Calculated properties

* Bi3Se4 (R-3m, #166), P replacing Se (P_Se) (6-fold site), P doping level: 6.25%: optB88-vdW (remark: doubtful) DOS near EF (about ±0.4 eV) 0.303 states/eV per atom
* Be4NiSi (F-43m, #216), Al replacing Be (Al_Be), 1 in every 16 substituted: RPBE (remark: doubtful) DOS near EF (about ±0.4 eV) 0.259 states/eV per atom
* Au2Ag3Cu3 (P4mm, #99), Cd replacing Au (Cd_Au) (next to 4 Ag and 8 Cu), 1 in every 8 substituted: GGA-PBEsol DOS near EF (about ±0.4 eV) 0.270 states/eV per atom
* D03 Cu3Al: GGA-PBEsol (remark: doubtful: the k-mesh, or the interpolation on it, may be too coarse) DOS near EF (about ±0.4 eV) 0.268 states/eV per atom
* TiTaVC3 (I4mm): r2SCAN+rVV10 DOS near EF (about ±0.4 eV) 0.423 states/eV per atom
* NbAl (Cmmm), Zn substituting for Al (site 2 of 2), 16.7% Zn: GGA-PBEsol DOS near EF (about ±0.4 eV) 0.543 states/eV per atom
* TaWS4 (C2/m): PBE+rVV10L DOS near EF (about ±0.4 eV) 0.403 states/eV per atom
* PtSSe (C2/m): GGA-PBE DOS near EF (about ±0.4 eV) 0.192 states/eV per atom
* beta-brass (CuZn), Li replacing Zn (Li_Zn), 1 in every 16 substituted: r²SCAN DOS near EF (about ±0.4 eV) 0.249 states/eV per atom
* SnCuO2 (Pm, #6), neutral O vacancy (V_O) (site 1 of 6), calculated in a cell of 24 atoms: WC DOS near EF (about ±0.4 eV) 0.371 states/eV per atom
* FeB-type TiSi (Pnma, #62): PBE+SOC DOS near EF (about ±0.4 eV) 0.422 states/eV per atom
* rock salt ScN, neutral C interstitial defect (C_i), calculated in a cell of 32 atoms: GGA-PBEsol DOS near EF (about ±0.4 eV) 0.127 states/eV per atom
* FeSi-type PtGa, neutral Pt-on-Ga antisite defect (Pt_Ga), calculated in a cell of 32 atoms: GGA-PBE (remark: doubtful) DOS near EF (about ±0.4 eV) 0.361 states/eV per atom
* TiTaW2 (Pmmm, #47), Sc replacing Ta (Sc_Ta), 1 in every 8 substituted: GGA-PBEsol DOS near EF (about ±0.4 eV) 1.070 states/eV per atom
* InCu3O2 (R-3m, #166), neutral In vacancy (V_In), calculated in a cell of 24 atoms: revPBE DOS near EF (about ±0.4 eV) 0.180 states/eV per atom
* HfZr7N8 (C2/m, #12), neutral Zr vacancy (V_Zr) (site 4 of 4), calculated in a cell of 32 atoms: r2SCAN+D3(BJ)-ATM DOS near EF (about ±0.4 eV) 0.269 states/eV per atom
* AlGaNAs (Pmm2, #25): GGA-PBEsol (remark: doubtful) DOS near EF (about ±0.4 eV) 0.151 states/eV per atom
* TaNb2N3 (P-6m2), neutral N interstitial, 24-atom cell: GGA-PBE (remark: doubtful) DOS near EF (about ±0.4 eV) 0.207 states/eV per atom
* Zr3Ti2Si3 (P63/mcm, #193), neutral interstitial Si (Si_i), calculated in a cell of 32 atoms: GGA-PBE DOS near EF (about ±0.4 eV) 0.594 states/eV per atom
* NbWS3Se (P3m1), As substituting for Se, 11.1% As: PBE+D3(BJ) (remark: doubtful) DOS near EF (about ±0.4 eV) 0.451 states/eV per atom
* GaB5N5P (P3m1, #156), neutral B vacancy (V_B) (site 1 of 5), calculated in a cell of 48 atoms: GFN1-xTB (tight binding) (remark: doubtful: it relaxed to a cell whose proportions differ from the given one's by over 8%) DOS near EF (about ±0.4 eV) 0.326 states/eV per atom
* MgAgSb (I-4m2, #119), Se replacing Sb (Se_Sb), doped at 1 in 8, biaxially strained by +1.2% in the (001) plane: r2SCAN+rVV10 DOS near EF (about ±0.4 eV) 0.143 states/eV per atom
* ScFeGe (P31m, #157): LDA DOS near EF (about ±0.4 eV) 0.931 states/eV per atom, degree of spin polarisation around EF -42.99 %, maximum local spin moment 2.286 Bohr magnetons; vs expt.: ScFeGe (P-62m): ordered moment = 0.53 μB (for Fe, at 4 K, by neutron diffraction, on a single crystal)
* Ti3CN2 (C2/m): GGA-PBEsol DOS near EF (about ±0.4 eV) 0.346 states/eV per atom